Simulation summary

RuMoTi2N4 in P-6m2; hybrid DFT (HSE06); cell volume per atom: 9.7 Å³/atom
AlKSiO4 in I-4; mBJ; absorption edge at α = 10 μm⁻¹: 9.491 eV; R at 589 nm: 2.900 %; 589 nm refractive index: 1.411; extinction coefficient κ (λ = 589 nm): 0.000; 193 nm refractive index: 1.485; extinction coefficient κ (λ = 193 nm): 0.000 [lab value: AlKSiO4 (kaliophilite): refractive index 1.532 (at 589 nm, single tabulated index)]
PdCo3Fe in P-1, ordered P-1 structure with 62% unlike-atom pairs; DFT (r2SCAN) (remark: doubtful: it includes the strain energy of another functional's geometry); E_form: 0.02 eV per atom
RuFeP4 in P2/m, +1% biaxial strain in the (001) plane; DFT (PBEsol); cell volume per atom: 13.5 Å³/atom
Ni4HfScSi2 in Amm2; DFT (PBEsol); density of states N(E) averaged over approximately EF ± 0.2 eV: 0.488 states/eV per atom; modulus of rigidity (Hill average): 86.86 GPa; Hill-averaged Young's modulus: 223.6 GPa; VRH Poisson's ratio: 0.287; longitudinal sound speed in the polycrystalline material: 6.009 km s⁻¹; isotropic aggregate VS: 3.284 km s⁻¹
Zn3Ni2Nb2 in C2/m; DFT (r2SCAN); cell volume per atom: 14.0 Å³/atom
Hf2AuAl in I4/mmm; PET-MAD-S 1.6 (machine-learned potential); cell volume per atom: 18.3 Å³/atom
KMnCl3 in Pm-3m, at 2 GPa; DD-r²SCANH; computed Eg: 6.94 eV
W2Ta5 in C2/m; DFT (PBEsol); density of states N(E) averaged over approximately EF ± 0.2 eV: 0.916 states/eV per atom
In2Ba3As2P2 in Cm, under biaxial strain of -1.5% in the (001) plane; GW (G₀W₀@r²SCAN); computed Eg: 0.64 eV
MgCuSTe in P4/mmm, at 4.5 GPa; DFT (r2SCAN); computed Eg: 0.00 eV
Co3Pt2Al3 in R-3m, on the lattice of Co3Pt2Ni3; DFT (r2SCAN); density of states N(E) averaged over approximately EF ± 0.2 eV: 0.357 states/eV per atom; spin polarisation in the vicinity of the Fermi level: -20.53 %; highest spin magnetic moment among all atomic sites: 1.880 μB
AgTeO3 in P21/m; DFT (PBEsol); incompressibility: 79 GPa
CdAgPS4 in I-4; r²SCAN+D3(BJ); average electron effective mass: 0.29 m_0
GaRu2Sc3 in P4/mmm, under biaxial strain of -2% in the (001) plane; DFT (PBEsol); density of states N(E) averaged over approximately EF ± 0.2 eV: 0.470 states/eV per atom; elastic strain energy: 9.196 meV per atom; mean in-plane stress σ∥ (positive = tensile): -4.632 GPa
PbZr2P in P63/mmc, under biaxial strain of -0.5% in the (10-10) plane; DFT (PBEsol) (remark: doubtful: the average over energy may be far from the value at the Fermi level itself, and can even change the other way); density of states N(E) averaged over approximately EF ± 0.2 eV: 0.692 states/eV per atom
Sn2Ge13Si in P3m1, under +5.4% shear between [0001] and [11-20]; DFT (PBEsol); elastic strain energy: 7.589 meV per atom; τ: 1.784 GPa
AlInS2 in R-3m; optB88-vdW; elastic tensor component C33: 111.1 GPa; elastic tensor component C44: 17.90 GPa; VRH Poisson's ratio: 0.299; longitudinal sound speed in the polycrystalline material: 4.809 km s⁻¹; isotropic aggregate VS: 2.577 km s⁻¹; Debye temperature from elastic wave velocities: 308.9 K
C2H6Cd in P21/c; DFT-LDA; average electron effective mass: 0.76 m_0
VO2 in Fmm2, lattice fixed to that of TaO2; LDA+U; computed Eg: 0.00 eV [lab value: unstrained VO2 (monoclinic): band gap 0.7 eV (semiconducting phase below 67 C)]
Hf6CrOsRu4 in Immm; PET-OMat-S (machine-learned potential); incompressibility: 180 GPa
Cu3Ag2Ru in P3m1; DFT (PBEsol); density of states N(E) averaged over approximately EF ± 0.2 eV: 0.638 states/eV per atom; spin polarisation in the vicinity of the Fermi level: 1.06 %
Au2CuSn in R3m; DFT (PBEsol) (remark: without LO-TO splitting); maximum zone-center phonon frequency (no LO-TO splitting): 188 cm^-1
Ag4C4N4Te3S in Pm; DFT (PBEsol); unit cell dimension a: 7.423 Å; b-axis length: 4.481 Å; c-axis length: 11.54 Å; mass density: 4.114 g cm⁻³; nearest-neighbor distance averaged over all atoms: 1.611 Å; angle β between the conventional lattice vectors a and c: 91.86 degrees
C12H16NiO2Te8 in P-1; rVV10; mass density: 3.708 g cm⁻³; nearest-neighbor distance averaged over all atoms: 1.393 Å; unit cell dimension a: 7.571 Å; b-axis length: 8.247 Å; c-axis length: 10.18 Å; average distance from the Te site to its first coordination shell: 2.167 Å
Ni7PdPtMn3 in Pmmm, at 3 GPa; SOGGA; cell volume per atom: 11.4 Å³/atom
cubic antiperovskite Sr3SiO; hybrid DFT (HSE06); computed smallest direct gap: 0.310 eV [lab value: Sr3SiO (Pnma): band gap 0.84 eV (powder, diffuse reflectance)]
Ta8Re in I4/mmm; DFT (r2SCAN); cell volume per atom: 17.6 Å³/atom
MnLi2Cl4 in I-4; DFT (PBEsol); incompressibility: 19 GPa
SnS3 in P4/nmm; PET-OMAD-S (machine-learned potential); E_form: 0.00 eV per atom
Ta6PtAl in Pm-3; BLYP; computed Eg: 0.00 eV
TiCoCsO4 in Cm; PBE+U; unit cell dimension a: 11.56 Å; b-axis length: 9.384 Å; c-axis length: 5.768 Å; angle β between the conventional lattice vectors a and c: 118.5 degrees